DFT (LDA) predicts that rhombohedral ordered In0.5Ga0.5P0.5As0.5 (space group R3m) (-1.5% biaxial strain in the (0001) plane) has a volume of 22.9 Å³/atom. PBE+D4 predicts that tetragonal ordered Ga0.4Al0.6Sb (space group I-4m2) has a volume of 29.0 Å³/atom. DFT-PBE gives Hf5ZrN6 (space group P-62m) a volume of 11.8 Å³/atom. DFT (r2SCAN) predicts that tetragonal ThGeSe (space group I4/mmm) (+1.2% uniaxial strain along [100]) has a volume of 24.4 Å³/atom. vdW-DF-C09 predicts that trigonal CdSnMoO6 (space group P312) has a volume of 12.7 Å³/atom. Stillinger-Weber (force field) gives orthorhombic ordered Cd0.75Hg0.25S0.5Se0.5 (space group Pmm2) (+0.75% biaxial strain in the (100) plane) a volume of 26.6 Å³/atom. PET-OMAD-S (machine-learned potential) gives YScGaN3 (space group P3m1) (-3% biaxial strain in the (0001) plane) a volume of 11.0 Å³/atom. Experimentally, unstrained PtSi (Pnma) has a volume of 14.95 Å³/atom (diffraction). MACE-MPA-0 (machine-learned potential) gives MnP-type PtSi (+1.2% biaxial strain in the (001) plane) a volume of 15.3 Å³/atom. Experimentally, NiCu2Zn (P4/mmm) has a volume of 12.01 Å³/atom (diffraction). PET-OMAD-S (machine-learned potential) gives NiCu2Zn (space group P4/mmm) a volume of 11.4 Å³/atom. PBE+U gives perovskite KNiF3 (space group Pm-3m) a volume of 13.3 Å³/atom. PET-OMat-S (machine-learned potential) gives tetragonal BaMn2SnO6 (space group P4/mmm) a volume of 12.1 Å³/atom. DFT-PBEsol gives hexagonal La2MoN2O2 (space group P-6m2) (at 1.5 GPa) a volume of 14.7 Å³/atom. rigid-ion Morse (force field) gives monoclinic ordered Ge0.25Si0.75O2 (space group P2/m) (+3% biaxial strain in the (001) plane) a volume of 8.9 Å³/atom. EAM (force field) predicts that cubic CoAl (space group P213) has a volume of 11.0 Å³/atom. DFT-PBEsol predicts that GeScBiTe4 (space group Cmme) has a volume of 30.6 Å³/atom. DFT-PBEsol gives hexagonal Na5LiSe6 (space group P-62m) (at 4.5 GPa) a volume of 21.4 Å³/atom. DFT-PBEsol predicts that NbTiV2Si4 (space group Pmmm) (-1% biaxial strain in the (010) plane) has a volume of 13.6 Å³/atom. DFT-PBEsol predicts that monoclinic ordered Sn0.5Si0.5O2 (space group P21/c) (-1.2% biaxial strain in the (001) plane) has a volume of 9.7 Å³/atom. DFT-PBEsol gives monoclinic Ga2AlN3 (space group Cm) a volume of 11.1 Å³/atom. PET-OMAD-S (machine-learned potential) predicts that trigonal Ga2CS (space group P3m1) (+2% biaxial strain in the (0001) plane) has a volume of 16.3 Å³/atom. DFT (r2SCAN) predicts that monoclinic ordered Zr0.4Ti0.6N (space group C2/m) (at 1.5 GPa) has a volume of 10.6 Å³/atom. PET-OMat-S (machine-learned potential) gives CoPtIr2Si4 (space group Pm) a volume of 14.1 Å³/atom. DFT-PBE predicts that monoclinic In3Al2BAs6 (space group Cm) has a volume of 24.5 Å³/atom. PET-OMat-S (machine-learned potential) gives monoclinic PtNi3Si4 (space group Pm) (-0.5% biaxial strain in the (001) plane) a volume of 12.9 Å³/atom.